Simulation summary

DD-RSH-CAM predicts that the point defect Be_C in 4H-SiC (at (0, 0, 0.19), Wyckoff 2a) (remark: further charges may be stable) has an emission width at 300 K (hole capture at charge -1) of 0.45 eV.
r2SCAN gives the Zr4Al3C6(0001) surface (space group No. 194) (top layer Al, then C) a work function of 2.69 eV.
r2SCAN with HSE06 band edges gives the point defect Mn_i in C (space group No. 227) (in the growth limit that most favours this defect) a formation energy with Fermi level in mid gap of 15.21 eV.
r2SCAN+U predicts that the neutral point defect V_Ni in NiNb2O6 (space group No. 60) (Ni-rich conditions) has a change of net moment of -4 μB.
r2SCAN+rVV10 predicts that the Cu(OH)F(100) surface (space group No. 14) (top layer H, then F, from the bulk band edges) has an ionization potential of 5.51 eV.
r2SCAN+rVV10 with HSE06 band edges predicts that the point defect Mg_Sb in rhombohedral Sb2Te3 (in the growth limit that most favours this defect) has a formation energy with Fermi level in mid gap of -0.19 eV.
r2SCAN predicts that the (P_Si–C_O) defect complex in low quartz (SiO2) (remark: the host may rearrange around C_O–P_Si(+3); C_O–P_Si(+3) may not be converged) has a transition level above valence band (+3/+1) of -0.01 eV.
r2SCAN with HSE06 band edges predicts that the point defect F_O in NaAu(IO3)4 (space group No. 1) (at (0.85, 0.34, 0.55), Wyckoff 1a) has a transition level above valence band (+1/0) of 2.60 eV, a transition level below conduction band (+1/0) of 1.00 eV, a transition level above valence band (0/-1) of 2.88 eV and a transition level below conduction band (0/-1) of 0.72 eV.
r2SCAN+rVV10 predicts that C16H6O8Pb2 (space group No. 12) has an exfoliation energy of 27.9 meV/Å², an exfoliation energy of 32 meV/atom, an exfoliation energy without relaxing the layer of 33.5 meV/Å² and a layer ionisation energy of 5.09 eV.
HSE06 predicts that the (011) surface of SrCa3Sn2 (space group Pmc21) (ending in CaSn over Sr, from the bulk band edges) has an ionization potential of 3.24 eV.
Experimentally, CaGe2O5 (P1) has a volume of 11.28 Å³/atom (diffraction). r2SCAN gives monoclinic CaGe2O5 a volume of 11.4 Å³ per atom.
r2SCAN predicts that the CaLa5Y6(001) surface (space group No. 12) (top layer a half-occupied layer of CaLa2, then 3 Y) has a work function of 2.83 eV.
r2SCAN with HSE06 band edges gives the point defect Sb_Si in β-Si3N4 (in the growth limit that most favours this defect) a formation energy with Fermi level in mid gap of 5.17 eV.
r2SCAN predicts that the RhSn4(0001) surface (space group No. 152) (top layer 2 Sn, then Sn) has a work function of 4.47 eV.
HSE06 predicts that C on O's site next to Si on In's site in bixbyite In2O3 (space group Ia-3) (remark: the host may rearrange around C_O–Si_In(+7); C_O–Si_In(+7) may not be converged; C_O(+6) may not be converged) has a binding energy (positive if they attract) (Fermi level at the host's own trapped hole's level) of -0.20 eV.
r2SCAN predicts that the neutral point defect V_O in zircon-type ZrSiO4 (O-rich conditions) has a formation energy of 6.08 eV.
r2SCAN predicts that Mg diffusing interstitially in ZnSe (2+ charge state) (remark: this method missed its lab check) has a migration barrier (in all three dimensions) of 0.79 eV.
r2SCAN gives the Mn5Ge3(0001) surface (space group No. 193) (top layer a half-occupied layer of Mn, then Mn3Ge3) an outer atoms move out from slab middle (Mn) of 0.20 Å.
r2SCAN+rVV10 with HSE06 band edges predicts that the point defect Sr_Ag in AgCu2NbSe4 (space group No. 111) has a unpaired electrons (charge +1) of 0.00 and a unpaired electrons (charge 0) of 1.
r2SCAN predicts that the (010) surface of Ca3Pd2P4 (space group C2/m) (ending in Ca3Pd2P4 over Ca3Pd2P4) has a tensile surface stress averaged over directions of -0.7 N/m.
r2SCAN predicts that the Sr3Ga4(013) surface (space group No. 71) (top layer a half-occupied layer of Sr, then Ga) has a tensile surface stress averaged over directions of -0.1 N/m.
r2SCAN gives the Y5Zr3Ni16As12(10-10) surface (space group No. 189) (top layer Ni, then As) a tensile surface stress averaged over directions of 0.7 N/m.
HSE06 gives the double perovskite NaNd2IrO6(010) surface (top layer O, then O and Nd, from the bulk band edges) (remark: 4f levels left out) an ionization potential of 5.25 eV.
HSE06 gives the Ni3GeS4(111) surface (space group No. 5) (top layer S, then 3 S, from the bulk band edges) an ionization potential of 6.08 eV.